DFT results

Compound & Symmetry & System & Method & Remark & Theoretical band gap [eV] & experiment \\
\hline
MgScNO & Pbcm & - & OFR2 & - & 1.63 & - \\
NaO & P63/mmc & - & GLLB-SC & - & 4.55 & - \\
CsLaCdTe3 & Cmcm & +1.5% uniaxial strain along [100], other dimensions held & DFT-PBEsol & - & 1.67 & - \\
COTe & R3m & at 1 GPa & HSE06+D3 & - & 3.55 & - \\
Ni$_3$Li$_3$Ga$_2$ & Pmmm & - & DFT-PBEsol & - & 0.00 & - \\
Cu$_2$SnSe$_2$Te & Imm2 & - & hybrid DFT (HSE06) & doubtful & 0.53 & - \\
Hf$_2$VSSe$_5$ & P3m1 & - & sX-LDA & - & 0.00 & - \\
delafossite ScCuO$_2$ & R$\bar{3}$m & +4.5% biaxial strain in the (11-20) plane & DFT (LDA) & - & 1.90 & unstrained ScCuO2 (3-layer polytype, R-3m): optical gap 3.88 eV (powder, UV-vis absorption spectra) \\
Pb$_2$Hg$_2$SSe$_3$ & R3m & - & hybrid DFT (HSE06) & - & 0.77 & - \\
Ag$_5$FCl$_4$ & I4/mmm & - & PBE0 & - & 2.55 & - \\
Al3Sb2As & Cmcm & - & hybrid DFT (HSE06) & - & 0.00 & - \\
Mg2CdGeO4 & Cm & - & hybrid DFT (HSE06) & - & 0.88 & - \\